First-principles data

Ba5SSe4 (Immm, no. 71), +2.4% strain applied along the [010] axis / DD-RSH-CAM / calculated electronic band gap 3.47 eV
Mg2Pb2SnS5 (R3m, no. 160), P = 4 GPa / optB86b-vdW (remark: doubtful: the gap is so narrow that the bands may be crossed or inverted) / calculated electronic band gap 0.13 eV
copper(III) fluoride (CuF3) (R-3c, no. 167) / LDA / calculated electronic band gap 0.00 eV
GaAlPSb (R3m, no. 160) / WC / calculated electronic band gap 0.34 eV
molybdenum (Mo) (Im-3m, no. 229), -1% strain applied along the [110] axis / revTPSS / calculated electronic band gap 0.00 eV [experiment: unstrained Mo (Im-3m): band gap = 0 eV (a metal, no gap)]
MgHgZn2Se4 (R3m, no. 160), at the lattice parameters of MgHgZn2S4 / HSE / calculated electronic band gap 1.69 eV
AuNO3 (R3c, no. 161), at the lattice parameters of AgNO3 / HSE (remark: doubtful: a control may not isolate what it is meant to, or may not be quite as described) / calculated electronic band gap 2.15 eV
Sn3SSe3Te2 (P3m1) / HSE12s+SOC / calculated electronic band gap 0.00 eV
zinc-blende GaN (F-43m) / HSE / calculated electronic band gap 2.99 eV [experiment: band gap = 3.23 eV (cubic, 300 K)]
chalcopyrite cadmium tin arsenide (I-42d, no. 122) / HISS / calculated electronic band gap 0.64 eV [experiment: band gap = 0.26 eV (chalcopyrite)]
Zr3TiTa4Si4 (I4mm, no. 107) / r²SCAN / calculated electronic band gap 0.00 eV
silicon carbide (SiC) (C2/m, no. 12), -3.6% strain applied along the [100] axis / OFR2 / calculated electronic band gap 0.23 eV [experiment: unstrained SiC (6-layer polytype, P63mc): band gap = 3.02 eV (optical)]
L12 VPt3, -1.5% strain applied along the [001] axis / HISS / calculated electronic band gap 0.00 eV
AgCdGaSe3 (Cm) / GW (G0W0@HSE06) / calculated electronic band gap 1.01 eV
WMoGeSi3 (Amm2, no. 38) / WC / calculated electronic band gap 0.00 eV
LiCuIn2Se4 (I-42m) / PBEsol+U / calculated electronic band gap 0.56 eV [experiment: LiCuIn2Se4 (alloy, I-42d): band gap = 1.5 eV]
LuInF4 (C2/c, no. 15) / r²SCAN+SOC / calculated electronic band gap 2.88 eV
OsRuAs4 (P2/m, no. 10) / r²SCANh / calculated electronic band gap 1.18 eV
La3Al4Ge2 (P-62m) / HSE / calculated electronic band gap 0.00 eV
AgCuAl6 (Fm-3m) / HSE / calculated electronic band gap 0.00 eV
antiperovskite Mg3NAs (Pm-3m, no. 221) / HSE / calculated electronic band gap 2.33 eV
WIr7 (Fm-3m) / HSE / calculated electronic band gap 0.00 eV
Al2S2IBr (Cm, no. 8) / MGGAC / calculated electronic band gap 2.88 eV
CdZn7S7Se (P3m1) / GW (G0W0@PBE) / calculated electronic band gap 1.77 eV
Mg2HgZnTe4 (Pmm2) / PBE0 / calculated electronic band gap 2.46 eV
Sr2Sc2O5 (P4/mmm, no. 123) / HSE / calculated electronic band gap 3.49 eV
MgMnCu4Si2S8 (Pm, no. 6) / mBJ / calculated electronic band gap 1.56 eV
W2SeS2Te (Cm, no. 8), +0.5% strain applied along the [001] axis / BEEF-vdW / calculated electronic band gap 0.45 eV
Cs3K3BrCl2I3 (Cm, no. 8) / LDA / calculated electronic band gap 3.87 eV
K4H2ClBr (P2/m), at 8 GPa / TASK / calculated electronic band gap 6.63 eV
pyrite-type germanium dioxide / WC / calculated electronic band gap 1.26 eV [experiment: GeO2 (rutile, P42/mnm): band gap = 4.68 eV (10 K, optical absorption)]
C40 chromium disilicide (P6222, no. 180), (0001) biaxial strain, ε = -1% / HSE / calculated electronic band gap 1.43 eV [experiment: unstrained CrSi2 (P6222): band gap = 0.3 eV (approximate value)]